Simulation summary

CoPdSi2 [P4mm] | HSE06 hybrid DFT | volume 12.4 Å³/atom
Hg2S6SeTeZn6 [Imm2, no. 44], +1.6% isotropic strain within the (001) plane | Stillinger-Weber (force field) | volume 22.9 Å³/atom
CH4N2Te [P21212], at 0.5 GPa | r²SCAN+D3(BJ) | volume 13.2 Å³/atom
V5Ta [P-62m] | PET-OMAD-S (machine-learned potential) | volume 14.2 Å³/atom
Al2Co3Ga2Mn [P4mm, no. 99] | DFT (PBEsol) | volume 11.7 Å³/atom
Co2Si2Ta [I4/mmm, no. 139] | DFT (PBEsol) | volume 12.4 Å³/atom
C8H8I4 [P21/c, no. 14] | r²SCAN+rVV10+SOC | volume 15.1 Å³/atom
Ta6O [C2/m] | HSE06 hybrid DFT | volume 16.4 Å³/atom
Hg2Zn5Se2Te5 [R3m] | DFT (PBEsol) | volume 28.2 Å³/atom
MoPt [Pmma, no. 51] | TM | volume 15.0 Å³/atom
AuLuSi [P-6m2, no. 187], uniaxial [0001] strain of +2.25% | DFT (PBEsol) | volume 18.9 Å³/atom; vs observed: unstrained AuLuSi (P-6m2): volume 18.79 Å³/atom (diffraction)
GeSc2Se4 [C2/m, no. 12] | HSE06 hybrid DFT | volume 24.6 Å³/atom
A-type Lu2O3 [P-3m1] | vdW-DF-C09 | volume 12.6 Å³/atom; vs observed: Lu2O3 (I213): volume 13.94 Å³/atom (diffraction)
C5Si3TaTi [Cm, no. 8], uniaxial [001] strain of -1% | r2SCAN meta-GGA | volume 11.6 Å³/atom
Pb3HgTe4 [P4/mmm], at 4 GPa | PET-MAD-S 1.6 (machine-learned potential) | volume 30.9 Å³/atom
Zn2Pb2SSe3 [P3m1] | r2SCAN meta-GGA | volume 28.8 Å³/atom
C10H6Se2 [P-1, no. 2] | PET-OMat-S+D3(BJ) (machine-learned potential) | volume 11.8 Å³/atom; vs observed: volume 12.25 Å³/atom (298 K, diffraction)
C18H10F3NO6S4 [P-1, no. 2], at a pressure of 3 GPa | rVV10 | volume 10.0 Å³/atom; vs observed: C18H10F3NO6S4 (P-1) at ambient pressure: volume 11.74 Å³/atom (300 K, diffraction)
Ge4NiPt3Zr4 [Pm, no. 6], uniaxial [010] strain of -1.5% | PET-OMAD-S (machine-learned potential) | volume 16.3 Å³/atom
ordered Zn0.5Hg0.5Se [P-4m2, no. 115] | PBEsol+D3(BJ) | volume 24.6 Å³/atom
FeNiAu2 [P4mm] | PET-OMat-S (machine-learned potential) | volume 14.7 Å³/atom
mercury thioindate [I-4, no. 82] | DFT (PBEsol) | volume 25.3 Å³/atom; vs observed: HgIn2S4 (Fd-3m): volume 22.57 Å³/atom (diffraction)
NiSbSn [R-3m, no. 166], -1.5% isotropic strain within the (0001) plane | r2SCAN meta-GGA | volume 20.8 Å³/atom
calcium zirconium oxide [R-3c, no. 167] | N12 | volume 12.8 Å³/atom; vs observed: CaZrO3 (Pm-3m): volume 12.99 Å³/atom (diffraction)
Ge3Nb2SiTa4Zr2 [I4mm, no. 107] | r2SCAN meta-GGA | volume 17.8 Å³/atom
Se4TaTe2W2 [P3m1, no. 156] | r²SCAN+rVV10 | volume 23.2 Å³/atom
AgAu6Nb [C2/m, no. 12], uniaxial [001] strain of -1.2% | r2SCAN meta-GGA | volume 17.4 Å³/atom
CrAu2Ni [I-4m2] | r2SCAN meta-GGA | volume 15.0 Å³/atom
HfTi2Se6 [P-31m], P-31m order with 67% unlike pairs | r²SCAN+D3(BJ) | volume 22.9 Å³/atom
Ag5As2CuS8 [C2, no. 5], at a pressure of 1 GPa | r2SCAN meta-GGA | volume 21.4 Å³/atom
AuCo4Cu5Hf6 [Amm2, no. 38], at a pressure of 16 GPa | HSE06 hybrid DFT | volume 14.4 Å³/atom
Ag2CuSn3 [R-3c, no. 167] | DFT (PBEsol) | volume 21.1 Å³/atom